Computed values

Formula & Space group & System & Theory & Remark & Result & experiment \\
\hline
tetragonal Cs$_2$SeF$_2$Cl$_4$ & #139 & +0.75% uniaxial strain along [110] & r²SCAN & - & unit cell dimension a 7.145 Å; c-axis length 10.28 Å; calculated density 3.319 g/cc; mean nearest-neighbor separation 2.521 Å; distance from selenium to the closest atom in its first coordination shell 1.915 Å; longest Se–X distance (X = first-shell neighbor) 1.915 Å & - \\
InAl4PAs4 & R3m & -1.5% uniaxial strain along [0001] & r²SCAN & - & calculated energy band gap 1.23 eV & - \\
rhombohedral Pb$_3$CdSTe$_3$ & #160 & - & PBEsol & - & formation energy -0.38 eV atom⁻¹ & - \\
orthorhombic Ti$_3$Ge & #63 & - & r²SCAN & - & volume per atom 16.0 A^3/atom & - \\
hexagonal SrPtZn & #194 & on the lattice of BaPtZn & HSE06 & doubtful & average DOS within approximately ±0.2 eV of the Fermi level 0.348 states/eV per atom & - \\
PdSeO3 & P21/m & -2.4% biaxial strain in the (001) plane, other dimensions held & r²SCAN0 & - & calculated minimum direct band gap 4.126 eV & - \\
orthorhombic SrLiZn$_2$Ga & #44 & - & OFR2 & - & average DOS within approximately ±0.2 eV of the Fermi level 0.528 states/eV per atom & - \\
delafossite copper aluminum oxide & #166 & - & PBEsol & doubtful: it relaxed to a cell whose proportions differ from the given one's by over 8% & volume per atom 9.9 A^3/atom & volume 10.04 Å³/atom (diffraction) \\
monoclinic Sr$_2$YAgSe$_4$ & #10 & - & SevenNet-l3i5 (machine-learned potential) & - & K$_0$ 49 GPa & - \\
CdGa4P4Se & R3m & - & PBEsol & - & min. optical phonon freq. at Γ (imag. as negative) 35.36 1/cm & - \\
ferroelectric lithium niobate & - & +2.4% uniaxial strain along [0001], other dimensions held & GW (G0W0 from HSE06) & - & calculated minimum direct band gap 5.639 eV & unstrained LiNbO3 (R3c): smallest direct gap 3.9 eV (single crystal, 298 K, direct transition) \\
InAl2P3 & Immm & on the lattice of GaAl2P3 & HSE03 & - & min. optical phonon freq. at Γ (imag. as negative) 84.04 1/cm & - \\
monoclinic SnBrI$_3$ & #4 & at 3 GPa & rVV10 & - & longest Br–X distance (X = first-shell neighbor) 2.512 Å; dilatation ΔV/V -16.14 % & - \\
trigonal Ga$_5$Al$_3$As$_8$ & #156 & - & PBEsol & - & volume per atom 22.7 A^3/atom & - \\
rhombohedral MgRh$_5$ & #155 & at 12 GPa & HSE06 & without LO-TO splitting & highest optical phonon frequency at Γ 361 1/cm & - \\
triclinic KB$_3$S$_5$ & #1 & +1.2% uniaxial strain along [010] & PBEsol & - & calculated energy band gap 2.46 eV & - \\
NaAgF2 & P21/m & - & PBEsol & - & average distance between Ag and its 8 nearest neighbours 2.568 Å & - \\
AgHfPO5 & C2/c & - & evGW@r²SCAN & - & calculated minimum direct band gap 5.868 eV & - \\
trigonal CdTiWO$_6$ & #149 & - & B3LYP & - & calculated minimum direct band gap 4.487 eV; Voigt–Reuss–Hill shear modulus 49.24 GPa; VRH Young's modulus 130.5 GPa; elastic tensor component C$_{11}$ 278.4 GPa; elastic tensor component C$_{12}$ 142.3 GPa; elastic tensor component C$_{13}$ 66.17 GPa & - \\
tetragonal Rb$_2$TiCl$_4$Br$_2$ & #139 & - & PET-OMat-S+D3(BJ) (machine-learned potential) & - & K$_0$ 15 GPa & - \\
AlB2N3 & Imm2 & -1.5% uniaxial strain along [010] & PBEsol & - & min. optical phonon freq. at Γ (imag. as negative) 346.5 1/cm; orientation-averaged phonon thermal conductivity at 300 K 157.1 W/(m·K); isotropic average of the lattice thermal conductivity tensor at 300 K in the absence of isotopic disorder 166.6 W/(m·K) & - \\
rhombohedral PbSi$_3$Ge$_4$ & #160 & - & rev-vdW-DF2 & - & average DOS within approximately ±0.2 eV of the Fermi level 0.139 states/eV per atom & - \\
hexagonal TaNiAl & #187 & - & OFR2 & - & average DOS within approximately ±0.2 eV of the Fermi level 0.803 states/eV per atom; average band velocity magnitude at E$_F$ 2.291 10⁵ m/s & - \\
rhombohedral In$_2$PSb & #160 & at 3 GPa & MACE-MPA-0 (machine-learned potential) & - & volume per atom 29.5 A^3/atom & - \\